Simulation summary

Zn4S3Se (P3m1), +1.5% biaxial strain in the (0001) plane; HSE06@PBE; theoretical lowest direct bandgap 2.719 eV
LiZrTa (P63/mmc); DFT (PBE); mean atomic volume 18.2 Å^3/atom
ScAsO4 (I-4m2), cell parameters taken from ScSbO4; PBEsol0; theoretical VBM–CBM gap 6.88 eV
WP (F-43m), external pressure of 10 GPa; r2SCAN meta-GGA (remark: doubtful: it includes the strain energy of another functional's geometry); relative enthalpy ΔH (vs. WC-type) 1326 meV/atom
bct Sn (I4/mmm); DFT (PBE); mean atomic volume 28.4 Å^3/atom [measured: volume 29.51 Å³/atom (diffraction)]
Ni4SiGe3 (Cm), -0.8% uniaxial strain along [100]; PET-OMat-S (machine-learned potential); mean atomic volume 13.3 Å^3/atom
LiCd (R-3m); MACE-MPA-0 (machine-learned potential); mean atomic volume 19.7 Å^3/atom
AuSn (Pm-3m); DFT (PBEsol); crystallographic density Dx 12.41 g cm⁻³; mean nearest-neighbour distance 3.016 angstrom; a-axis lattice constant 3.483 angstrom; closest interatomic contact involving gold 3.016 angstrom [measured: AuSn (NiAs type, P63/mmc): density 11.6 g/cm³]
rock salt HfN (Fm-3m); DFT-LDA; near-Fermi-level density of states (DOS, window half-width ≈ 0.2 eV) 0.293 states/eV per atom; average vF 11.27 10⁵ m/s
MnFe2 (P-3m1), -0.75% biaxial strain in the (10-10) plane; DFT (PBE); c 2.412 angstrom; crystallographic density Dx 8.238 g cm⁻³; mean nearest-neighbour distance 2.412 angstrom; shortest bond length from Mn to its first coordination sphere 2.412 angstrom; maximum first-shell bond length around manganese 2.463 angstrom; ε⊥ (normal to the (10-10) plane) 0.619 %
PbTi2GeO6 (P4mm); rev-vdW-DF2; mean atomic volume 13.0 Å^3/atom
SiGe2N4 (I-42d), -1% biaxial strain in the (001) plane; PET-OMat-S (machine-learned potential); mean atomic volume 10.9 Å^3/atom
HgZn2SeTe2 (P3m1), +4.5% biaxial strain in the (10-10) plane, other dimensions held; r2SCAN meta-GGA; mean nearest-neighbour distance 2.642 angstrom; shortest bond length from Hg to its first coordination sphere 2.731 angstrom; maximum first-shell bond length around mercury 2.925 angstrom
SnPtS2Se2 (Pm); HSEsol; theoretical VBM–CBM gap 0.81 eV
Sn5Si2C (P3m1); PBE+SOC (remark: doubtful: it includes the strain energy of another functional's geometry); E_form 0.64 eV atom⁻¹
fluorite-type LaH2 (Fm-3m); optB88-vdW; near-Fermi-level density of states (DOS, window half-width ≈ 0.2 eV) 0.296 states/eV per atom; average vF 5.442 10⁵ m/s; isotropic shear modulus μ (Hill approximation) 34.78 GPa; Hill-averaged Young's modulus 89.53 GPa; elastic tensor component C11 97.71 GPa; elastic tensor component C12 56.35 GPa
ScGe2SbTe5 (P3m1); rVV10; theoretical lowest direct bandgap 0.465 eV
alpha-Ti (P63/mmc); EAM (force field) (remark: without LO-TO splitting); highest-frequency Γ mode without LO–TO splitting 317 cm^-1
tetragonal PbTiO3; GW (G0W0@PBE); theoretical lowest direct bandgap 3.933 eV
BaSrHf2O6 (P4/mmm), +2% [001] uniaxial strain, lateral dimensions fixed; DFT (PBE); average electron effective mass 0.47 m_e
Ni2ZnSi (Fm-3m); DFT (PBEsol); elastic tensor component C44 94.78 GPa; VRH Poisson's ratio 0.385
CoAgB2 (Amm2); DFT-LDA; theoretical VBM–CBM gap 0.00 eV
Cd2HgS2Se (Imm2); Stillinger-Weber (force field); B0 59 GPa
GeSnSTe (P4/mmm), external pressure of 8 GPa; vdW-DF-C09; mean atomic volume 23.4 Å^3/atom